orthorhombic lanthanum vanadium trioxide, hydrogen replacing oxygen (5-fold site), 1 in 24; HISS (remark: not the ground state); net spin moment of the cell 17 μB; largest spin moment on one atom 2.116 μB
monoclinic Ag₂Zn₂TeO₆ (C2/m), (0 1 0) facet, 4.6 Å film; r²SCAN; ionization energy 5.42 eV
monoclinic Ge₇Si₅ (Pm); r²SCAN; lattice constant a 6.817 Å; lattice constant b 3.937 Å; lattice constant c 9.643 Å
Sc3Zn2Ga (P4/mmm), (110) surface, 9.3 Å film; GGA-PBEsol; calculated band gap 0.00 eV
hexagonal VW₂CN₂ (P6̄m2), neutral antisite nitrogen on the carbon sublattice, 24-atom cell, from the pure elements; HSE (remark: doubtful: it includes the strain energy of another functional's geometry); formation energy 0.58 eV
rhabdophane-type lanthanum orthophosphate, neutral copper at an interstitial site, 36-atom cell; HISS; calculated widest gap near the Fermi level 2.256 eV; calculated gap between filled and empty levels 1.886 eV; net spin moment of the cell 1 μB; largest spin moment on one atom 0.152 μB; vs experiment: undoped LaPO4 (P21/c): optical gap 8.0 eV (host exciton creation energy near 10 K)
orthorhombic YMn₂PN (Cmcm), lanthanum replacing yttrium, 1 in 6; GGA-PBEsol (remark: doubtful); lattice constant a 3.602 Å; lattice constant b 10.36 Å; lattice constant c 6.697 Å; mean distance from the doped site to its 4 nearest neighbours 2.577 Å; change in volume per atom 1.888 %
hexagonal VNbO₄ (P6̄m2), neutral vacant oxygen site (4-fold site), 24-atom cell; PBEsol+DMFT; largest lasting moment of a d shell in the paramagnet 0.684 μB; largest instantaneous moment of a d shell 1.780 μB
Ba2LaRuO6 (R-3), Sc substituting for Ba, 1 in 6; HSE (remark: not the ground state); calculated gap between filled and empty levels 0.108 eV; net spin moment of the cell 8 μB; largest spin moment on one atom 1.843 μB
LaPdAs (P63/mmc), (11-20) surface, 4.4 Å film; r²SCAN; ionization energy 4.06 eV
monoclinic Zr₅P₂Se₄ (C2/m), hafnium replacing zirconium (site 1 of 3), 1 in 15; rVV10; density of states within about 0.4 eV of the Fermi level 0.371 states/eV per atom
monoclinic VSnS₄ (C2/m), 2D sheet, 2 layers; HSE06+D3(BJ) (remark: doubtful: the cells may be in different spin or electronic states, so their differences needn't come from the stated change); calculated band gap 0.45 eV
trigonal Pt₂PdSn₆ (P3̄m1), (101̄0) facet, 15.7 Å film; HSE; density of states within about 0.2 eV of the Fermi level 0.354 states/eV per atom
orthorhombic TiV₅ (Cmmm), (1 0 0) facet, 6.4 Å film; HSEsol; calculated band gap 0.00 eV
cubic TaCoGe (F4̄3m); HISS; calculated widest gap near the Fermi level 1.931 eV; calculated gap between filled and empty levels 1.931 eV
monoclinic K₂HgTe₂ (C2/m), (0 1 0) facet, 14.1 Å film; HISS; calculated band gap 2.73 eV
HfScAs (Pmm2); GGA-PBEsol (remark: doubtful); energy of mixing from Sc2As and Hf2As in the P4/nmm structure 36.23 meV/atom
ScCo2ZnGe2 (P-3m1), Ni substituting for Co, 1 in 12; HSE; substitution energy -0.83 eV
rhombohedral Fr₃K₂AgP₂ (R3̄m); r²SCAN; elastic constant C44 5.99 GPa; Poisson's ratio (Hill average) 0.306; longitudinal speed of sound in a polycrystal 2.428 km/s; transverse speed of sound in a polycrystal 1.282 km/s; elastic Debye temperature 128.5 K
monoclinic MoVPt₂Se₈ (P2); PBEsol+DMFT; largest lasting moment of a d shell in the paramagnet 0.962 μB; largest instantaneous moment of a d shell 2.032 μB
rhombohedral Ti₂VMoC₄ (R3m), (112̄0) facet, 6.0 Å film; r2SCAN+SOC; density of states within about 0.2 eV of the Fermi level 0.479 states/eV per atom
monoclinic LiAuS₂ (C2/m), (1 0 0) facet, 6.7 Å film; PET-OMat-S (machine-learned potential); surface energy 0.13 J/m²
tetragonal La₂Sb (P4/nmm), (1 0 1) facet, 4.1 Å film; LDA; work function 2.92 eV
monoclinic ordered ZnS₀.₂Se₀.₄Te₀.₄ (Cm), (0 1 0) facet, 8.2 Å film; Stillinger-Weber (force field); surface energy 0.85 J/m²
CaCuF5 (P-1), Eu substituting for Ca, 1 in 4; GGA-PBEsol (remark: not the ground state); density of states within about 0.4 eV of the Fermi level 0.381 states/eV per atom; spin polarisation near the Fermi level 52.38 %; largest spin moment on one atom 5.962 μB
trigonal AuSb₄Te₇ (P3̄m1), lead replacing antimony (site 2 of 2), 1 in 12; r2SCAN+D3(BJ); lattice constant a 4.258 Å; lattice constant c 23.57 Å; mean distance from the doped site to its 6 nearest neighbours 3.192 Å; change in volume per atom -0.164 %
tetragonal Zr₂Ag₃ (I4/mmm), (1 1 0) facet, 4.7 Å film; GGA-PBEsol; surface energy 1.49 J/m²
monoclinic ordered Ta₀.₂₅Nb₁.₇₅C (Cm), middle pair; GGA-PBEsol (remark: doubtful: the cells may differ in a second way, such as a distortion that only some of them made, so their differences needn't come from the stated change); interaction energy of the pair (negative for attraction) -0.070 eV
CdSnZnO3 (P21/m), Cu substituting for Zn, 1 in 4; rVV10; substitution energy 1.72 eV
Pt2AuCu5 (I4/mmm), neutral Cu vacancy (next to 2 Au, 6 Cu and 4 Pt), 32-atom cell; r²SCAN; density of states within about 0.4 eV of the Fermi level 0.422 states/eV per atom
HfWO4 (P4/nmm), (100) surface, 7.1 Å film; GGA-PBEsol (remark: doubtful: the cells may differ in a second way, such as a distortion that only some of them made, so their differences needn't come from the stated change); density of states within about 0.2 eV of the Fermi level 0.290 states/eV per atom
SrRuGe3 (I4mm), (100) surface, 13.3 Å film; vdW-DF-cx (remark: doubtful: it includes the strain energy of another functional's geometry); surface energy 1.13 J/m²